First-principles data

[PW91] Pb2MgBr6 [P-3m1, no. 164]: calculated smallest direct gap = 2.854 eV
[GW (G₀W₀@PBE)] ScGa2AlO6 [R3, no. 146], +3% biaxial strain in the (0001) plane: calculated smallest direct gap = 4.728 eV
[LAK] ordered RbO3I0.5Br0.5 [Cm, no. 8], on the lattice of Cs2O6IBr: calculated smallest direct gap = 3.711 eV
[GW (G₀W₀@PBE)] ordered Ge0.25Si0.75O2 [Immm, no. 71], at 8 GPa: calculated smallest direct gap = 7.019 eV
[HSE06] cubic BaTiO3 [Pm-3m]: calculated smallest direct gap = 3.224 eV [observed: band gap = 3.41 eV (thermal gap from high-temperature equilibrium conductivity (above 600 C), conductivity minimum vs PO2)]
[HSE06@PBE] WMoS4, sheet: calculated smallest direct gap = 2.394 eV
[PBEsol] Sc4InN5 [Immm], +0.8% biaxial strain in the (010) plane: calculated smallest direct gap = 0.684 eV
[rev-vdW-DF2] ordered ScIn0.5Ga0.5O3 [P-3m1, no. 164], -0.8% biaxial strain in the (0001) plane: calculated smallest direct gap = 2.335 eV
[PBEsol] SrPbZr2O6 [Pmm2, no. 25], on the lattice of CaPbZr2O6: calculated smallest direct gap = 3.447 eV
[HSE06] WMoSe4 [P-6m2]: calculated smallest direct gap = 1.878 eV [observed: WMoSe4 (alloy, P63/mmc): smallest direct gap = 1.56 eV (optical absorption at room temperature)]
[AM05] ordered Si0.5Ge0.5 [Cm, no. 8]: calculated smallest direct gap = 0.725 eV
[HSE06@PBE] Cd2ZnS3 [C2, no. 5]: calculated smallest direct gap = 2.367 eV
[HSE03] ordered Sn0.5Ge0.5Se0.25Te0.75, sheet, +1.6% biaxial strain in its plane: calculated smallest direct gap = 0.617 eV
[r²SCAN] cubic CaTiO3, started as Pm-3m: calculated smallest direct gap = 2.819 eV [observed: CaTiO3 (orthorhombic perovskite, Pnma): smallest direct gap = 3.5 eV (Gamma-Gamma, approximate)]
[HSE06@PBE] SnSi5C6 [P3m1, no. 156], +1.5% uniaxial strain along [0001]: calculated smallest direct gap = 3.343 eV
[r2SCAN+rVV10] Al2H3P3O9 [P63/m, no. 176]: calculated smallest direct gap = 7.213 eV
[PBEsol] ScAlIn2N4 [P2/m], -1% biaxial strain in the (001) plane: calculated smallest direct gap = 1.537 eV
[GW (G₀W₀@PBE)] Al2PSb [R3m]: calculated smallest direct gap = 1.241 eV
[HSE06@PBE] AlIn2Ga3N6 [Cm], +1.5% uniaxial strain along [100], other dimensions held: calculated smallest direct gap = 1.961 eV
[HSE06] Pb2TiSnO6 [P4/mmm, no. 123]: calculated smallest direct gap = 3.070 eV
[optB88-vdW] black As (remark: doubtful: it relaxed to a cell whose proportions differ from the given one's by over 8%): calculated smallest direct gap = 0.056 eV [observed: band gap = 0.3 eV (orthorhombic, approximate, electrical gap, conductivity vs temperature)]
[PBE+D3(BJ)] HfPtSe4 [P2/m, no. 10], +1% uniaxial strain along [001] (remark: doubtful: the gap is so narrow that the bands may be crossed or inverted): calculated smallest direct gap = 0.564 eV
[PBE0] HfWO5 [Pm, no. 6]: calculated smallest direct gap = 3.680 eV
[PBEsol] half-Heusler ScPdSb [F-43m, no. 216]: calculated smallest direct gap = 1.200 eV